Simulation summary

With DFT (r2SCAN), we obtain for Zr$_{3}$NbN$_{4}$ (Cmmm) a magnetic moment of 0.00 μB/atom.
With DFT (r2SCAN), we obtain for Zn$_{2}$Ga$_{4}$Se$_{5}$S$_{3}$ (Cm) a magnetic moment of 0.00 μB/atom.
With DFT (r2SCAN), we obtain for Tl$_{2}$TaO$_{4}$ (I4/mmm) (remark: the magnetic order is undecided) a magnetic moment of 0.04 μB/atom.
With DFT (r2SCAN), we obtain for Li$_{2}$Zr$_{7}$N$_{10}$ (C2/m) a magnetic moment of 0.00 μB/atom.
With r2SCAN+rVV10, we obtain for In$_{4}$GeTe$_{3}$Se (Pa$\bar{3}$) a magnetic moment of 0.00 μB/atom.
Calculations on Pd$_{2}$AuAl (P4/mbm) with DFT (r2SCAN) yield a magnetic moment of 0.00 μB/atom.
Calculations on Al$_{8}$Cr$_{7}$Se$_{20}$ (C2/m) with r2SCAN+rVV10 (remark: the magnetic order is undecided) yield a magnetic moment of 0.74 μB/atom.
With DFT (r2SCAN), we obtain for Ta$_{9}$In$_{3}$N$_{4}$ (P$\bar{3}$1m) a magnetic moment of 0.00 μB/atom.
Calculations on YCo$_{3}$ (R$\bar{3}$m) with DFT (r2SCAN) yield a magnetic moment of 1.01 μB/atom. In experiments on it, the saturation moment per atom is 0.3125 μB (polycrystal, 4.2 K, magnetisation isotherms to 10 T).
With DFT (r2SCAN), we obtain for VMnP (Pnma) a magnetic moment of 0.00 μB/atom.
With DFT (r2SCAN), we obtain for CsRbMg$_{2}$P$_{2}$ (P4/nmm) a magnetic moment of 0.00 μB/atom.
Calculations on Ba$_{3}$SrTe$_{2}$Se$_{2}$ (R$\bar{3}$m) with r2SCAN+rVV10 yield a magnetic moment of 0.00 μB/atom.